First-principles data

eta-Sn₄Au(001) surface [Ccce], 13.0-Å-thick slab by DFT (PBEsol) => surface energy 0.62 J/m2
ordered Sn₀.₂₅Si₀.₇₅ [P2₁/m] by DFT (PBE) => density of states within about 0.4 eV of the Fermi level 0.179 states/eV per atom
CuNi [P6̄m2], Co substitutional on Cu (Co_Cu), 12.5% Co substitution by DFT (PBEsol) => density of states within about 0.4 eV of the Fermi level 1.113 states/eV per atom, spin polarisation near the Fermi level -43.89 %, largest spin moment on one atom 1.667 μB
ordered GeTe₀.₂₅Se₀.₇₅ [R3m], neutral Te monovacancy (V_Te), supercell of 32 atoms by DFT (PBEsol) => mean outward shift of the defect site's first shell of neighbours -0.180 Å, largest shift of a host atom 0.465 Å
CuCoCr(100) surface [Imm2], 6.2-Å-thick slab by DFT (PBEsol) (remark: doubtful) => mean distance to the nearest neighbour 2.312 Å, distance between the film's outermost nuclei 5.124 Å, shortest distance between two atoms 2.226 Å
wurtzite cadmium(II) selenide(101̄0) surface [P6₃mc], 7.5-Å-thick slab by PBE+D4 => ionization energy 5.67 eV; vs measured: CdSe (P63mc): ionisation energy = 6.6 eV (photoemission threshold)
A15 V3Si [Pm-3n], neutral Si-on-V antisite, 32-atom cell by r2SCAN meta-GGA => density of states within about 0.4 eV of the Fermi level 0.907 states/eV per atom
burnt lime(110) surface, 5.1-Å-thick slab by DFT (PBE) => mean distance to the nearest neighbour 2.343 Å, distance between the film's outermost nuclei 3.217 Å, shortest distance between two atoms 2.339 Å
TaTi₂Ge₃ [P2/c] by LAK => calculated band gap 0.00 eV
Ga₂AlIn₃P₅As [P1] by DFT (PBE) => formation energy -0.33 eV/atom
Y₂TeO₆(101̄1) surface [R3̄], 14.7-Å-thick slab by DFT (PBE) => calculated band gap 2.80 eV
LuY [R-3m], (10-10) surface, 4.0 Å film by DFT (PBEsol) => density of states within about 0.2 eV of the Fermi level 2.417 states/eV per atom